Simulation summary

Within Boltzmann equation in PET-MAD, on a structure that the potential relaxed and DFT didn't, Ir3AlS6 (R3, No. 146) (temperature: 300) is found to have a relative coherence contribution to the lattice thermal conductivity at room temperature (BTE, machine-learned potential) of 0.69 %, a proportion of heat-carrying phonon scattering due to 4-phonon interactions at room temperature (Peierls-Boltzmann equation, machine-learning force field) of 1.9 %, a thermal-conductivity-weighted median phonon mean free path at room temperature from the BTE with a machine-learning interatomic potential of 129.8 nm, a phonon thermal conductivity along a at room temperature from the BTE with MLIP force constants of 15.44 W m⁻¹ K⁻¹, a MLIP-based phonon thermal conductivity in the b direction at room temperature from Boltzmann transport theory of 15.44 W m⁻¹ K⁻¹ and a c-axis κ_lat at room temperature from Boltzmann transport with a machine-learned force field of 13.99 W m⁻¹ K⁻¹.
Tl3AsS3 (P213) (temperature: 300) was studied in Boltzmann equation in PET-MAD, on a structure that the potential relaxed and DFT didn't, where its relative coherence contribution to the lattice thermal conductivity at room temperature (BTE, machine-learned potential) equals 50.97 %, its proportion of heat-carrying phonon scattering due to 4-phonon interactions at room temperature (Peierls-Boltzmann equation, machine-learning force field) equals 18.7 %, its thermal-conductivity-weighted median phonon mean free path at room temperature from the BTE with a machine-learning interatomic potential equals 5.3 nm, its phonon thermal conductivity along a at room temperature from the BTE with MLIP force constants equals 0.32 W m⁻¹ K⁻¹, its MLIP-based phonon thermal conductivity in the b direction at room temperature from Boltzmann transport theory equals 0.32 W m⁻¹ K⁻¹ and its c-axis κ_lat at room temperature from Boltzmann transport with a machine-learned force field equals 0.32 W m⁻¹ K⁻¹.
Within Boltzmann equation in PET-MAD, on a structure that the potential relaxed and DFT didn't, Sn2PtNiTiHf (P3m1, No. 156) (temperature: 300) is found to have a relative coherence contribution to the lattice thermal conductivity at room temperature (BTE, machine-learned potential) of 1.87 %, a proportion of heat-carrying phonon scattering due to 4-phonon interactions at room temperature (Peierls-Boltzmann equation, machine-learning force field) of 3.8 %, a thermal-conductivity-weighted median phonon mean free path at room temperature from the BTE with a machine-learning interatomic potential of 56.3 nm, a phonon thermal conductivity along a at room temperature from the BTE with MLIP force constants of 8.14 W m⁻¹ K⁻¹, a MLIP-based phonon thermal conductivity in the b direction at room temperature from Boltzmann transport theory of 8.14 W m⁻¹ K⁻¹ and a c-axis κ_lat at room temperature from Boltzmann transport with a machine-learned force field of 5.15 W m⁻¹ K⁻¹.
Within Boltzmann equation in PET-MAD, on a structure that the potential relaxed and DFT didn't, Cs5SiAs3 (P-62m, No. 189) (temperature: 300) is found to have a relative coherence contribution to the lattice thermal conductivity at room temperature (BTE, machine-learned potential) of 15.50 %, a proportion of heat-carrying phonon scattering due to 4-phonon interactions at room temperature (Peierls-Boltzmann equation, machine-learning force field) of 25.5 %, a thermal-conductivity-weighted median phonon mean free path at room temperature from the BTE with a machine-learning interatomic potential of 8.2 nm, a phonon thermal conductivity along a at room temperature from the BTE with MLIP force constants of 0.33 W m⁻¹ K⁻¹, a MLIP-based phonon thermal conductivity in the b direction at room temperature from Boltzmann transport theory of 0.33 W m⁻¹ K⁻¹ and a c-axis κ_lat at room temperature from Boltzmann transport with a machine-learned force field of 0.61 W m⁻¹ K⁻¹.
Within Boltzmann equation in PET-MAD, on a structure that the potential relaxed and DFT didn't, La2O3 (R-3c, No. 167) (temperature: 300) is found to have a relative coherence contribution to the lattice thermal conductivity at room temperature (BTE, machine-learned potential) of 5.31 %, a proportion of heat-carrying phonon scattering due to 4-phonon interactions at room temperature (Peierls-Boltzmann equation, machine-learning force field) of 4.7 %, a thermal-conductivity-weighted median phonon mean free path at room temperature from the BTE with a machine-learning interatomic potential of 52.9 nm, a phonon thermal conductivity along a at room temperature from the BTE with MLIP force constants of 6.77 W m⁻¹ K⁻¹, a MLIP-based phonon thermal conductivity in the b direction at room temperature from Boltzmann transport theory of 6.77 W m⁻¹ K⁻¹ and a c-axis κ_lat at room temperature from Boltzmann transport with a machine-learned force field of 4.91 W m⁻¹ K⁻¹.
Within Boltzmann equation in PET-MAD, on a structure that the potential relaxed and DFT didn't, YLiF4 (I41/a, No. 88) (temperature: 300) is found to have a relative coherence contribution to the lattice thermal conductivity at room temperature (BTE, machine-learned potential) of 8.85 %, a proportion of heat-carrying phonon scattering due to 4-phonon interactions at room temperature (Peierls-Boltzmann equation, machine-learning force field) of 6.1 %, a thermal-conductivity-weighted median phonon mean free path at room temperature from the BTE with a machine-learning interatomic potential of 26.5 nm, a phonon thermal conductivity along a at room temperature from the BTE with MLIP force constants of 5.27 W m⁻¹ K⁻¹, a MLIP-based phonon thermal conductivity in the b direction at room temperature from Boltzmann transport theory of 5.27 W m⁻¹ K⁻¹ and a c-axis κ_lat at room temperature from Boltzmann transport with a machine-learned force field of 6.53 W m⁻¹ K⁻¹. In the lab, YLiF4 (I41/a) shows a thermal conductivity of 5.3 W/(m K) (in the basal plane, 300 K) and a thermal conductivity of 7.2 W/(m K) (along c, 300 K).
Mn3Mg2F10 (C2/m, No. 12) (temperature: 300) was studied in Boltzmann equation in PET-OMat, on a structure that the potential relaxed and DFT didn't, where its relative coherence contribution to the lattice thermal conductivity at room temperature (BTE, machine-learned potential) equals 11.08 %, its proportion of heat-carrying phonon scattering due to 4-phonon interactions at room temperature (Peierls-Boltzmann equation, machine-learning force field) equals 9.6 %, its thermal-conductivity-weighted median phonon mean free path at room temperature from the BTE with a machine-learning interatomic potential equals 14.5 nm, its phonon thermal conductivity along a at room temperature from the BTE with MLIP force constants equals 4.23 W m⁻¹ K⁻¹, its MLIP-based phonon thermal conductivity in the b direction at room temperature from Boltzmann transport theory equals 8.51 W m⁻¹ K⁻¹ and its c-axis κ_lat at room temperature from Boltzmann transport with a machine-learned force field equals 4.39 W m⁻¹ K⁻¹.
Within Boltzmann equation in PET-MAD, on a structure that the potential relaxed and DFT didn't, ordered Ge0.5Si0.5 (R-3m, No. 166) (temperature: 300) is found to have a relative coherence contribution to the lattice thermal conductivity at room temperature (BTE, machine-learned potential) of 0.31 %, a proportion of heat-carrying phonon scattering due to 4-phonon interactions at room temperature (Peierls-Boltzmann equation, machine-learning force field) of 7.6 %, a thermal-conductivity-weighted median phonon mean free path at room temperature from the BTE with a machine-learning interatomic potential of 167.8 nm, a phonon thermal conductivity along a at room temperature from the BTE with MLIP force constants of 49.66 W m⁻¹ K⁻¹, a MLIP-based phonon thermal conductivity in the b direction at room temperature from Boltzmann transport theory of 49.66 W m⁻¹ K⁻¹ and a c-axis κ_lat at room temperature from Boltzmann transport with a machine-learned force field of 23.82 W m⁻¹ K⁻¹.
LaNb3S6 (P-62m) (temperature: 300) was studied in Boltzmann equation in PET-MAD, on a structure that the potential relaxed and DFT didn't, where its relative coherence contribution to the lattice thermal conductivity at room temperature (BTE, machine-learned potential) equals 0.99 %, its proportion of heat-carrying phonon scattering due to 4-phonon interactions at room temperature (Peierls-Boltzmann equation, machine-learning force field) equals 5.1 %, its thermal-conductivity-weighted median phonon mean free path at room temperature from the BTE with a machine-learning interatomic potential equals 47.4 nm, its phonon thermal conductivity along a at room temperature from the BTE with MLIP force constants equals 12.62 W m⁻¹ K⁻¹, its MLIP-based phonon thermal conductivity in the b direction at room temperature from Boltzmann transport theory equals 12.62 W m⁻¹ K⁻¹ and its c-axis κ_lat at room temperature from Boltzmann transport with a machine-learned force field equals 5.97 W m⁻¹ K⁻¹.
Within Boltzmann equation in PET-MAD, on a structure that the potential relaxed and DFT didn't, MgSr3BaRbSbTe4 (P4/nmm, No. 129) (temperature: 300) is found to have a relative coherence contribution to the lattice thermal conductivity at room temperature (BTE, machine-learned potential) of 6.49 %, a proportion of heat-carrying phonon scattering due to 4-phonon interactions at room temperature (Peierls-Boltzmann equation, machine-learning force field) of 14.1 %, a thermal-conductivity-weighted median phonon mean free path at room temperature from the BTE with a machine-learning interatomic potential of 21.1 nm, a phonon thermal conductivity along a at room temperature from the BTE with MLIP force constants of 4.55 W m⁻¹ K⁻¹, a MLIP-based phonon thermal conductivity in the b direction at room temperature from Boltzmann transport theory of 4.55 W m⁻¹ K⁻¹ and a c-axis κ_lat at room temperature from Boltzmann transport with a machine-learned force field of 1.49 W m⁻¹ K⁻¹.
Within Boltzmann equation in PET-OMat, on a structure that the potential relaxed and DFT didn't, DyCuS2 (Pnma) (temperature: 300) is found to have a relative coherence contribution to the lattice thermal conductivity at room temperature (BTE, machine-learned potential) of 15.00 %, a proportion of heat-carrying phonon scattering due to 4-phonon interactions at room temperature (Peierls-Boltzmann equation, machine-learning force field) of 20.0 %, a thermal-conductivity-weighted median phonon mean free path at room temperature from the BTE with a machine-learning interatomic potential of 16.7 nm, a phonon thermal conductivity along a at room temperature from the BTE with MLIP force constants of 1.09 W m⁻¹ K⁻¹, a MLIP-based phonon thermal conductivity in the b direction at room temperature from Boltzmann transport theory of 1.71 W m⁻¹ K⁻¹ and a c-axis κ_lat at room temperature from Boltzmann transport with a machine-learned force field of 1.26 W m⁻¹ K⁻¹.
WSc6O12 (R-3, No. 148) (temperature: 300) was studied in Boltzmann equation in PET-MAD, on a structure that the potential relaxed and DFT didn't, where its relative coherence contribution to the lattice thermal conductivity at room temperature (BTE, machine-learned potential) equals 25.62 %, its proportion of heat-carrying phonon scattering due to 4-phonon interactions at room temperature (Peierls-Boltzmann equation, machine-learning force field) equals 9.7 %, its thermal-conductivity-weighted median phonon mean free path at room temperature from the BTE with a machine-learning interatomic potential equals 4.4 nm, its phonon thermal conductivity along a at room temperature from the BTE with MLIP force constants equals 2.61 W m⁻¹ K⁻¹, its MLIP-based phonon thermal conductivity in the b direction at room temperature from Boltzmann transport theory equals 2.61 W m⁻¹ K⁻¹ and its c-axis κ_lat at room temperature from Boltzmann transport with a machine-learned force field equals 2.36 W m⁻¹ K⁻¹.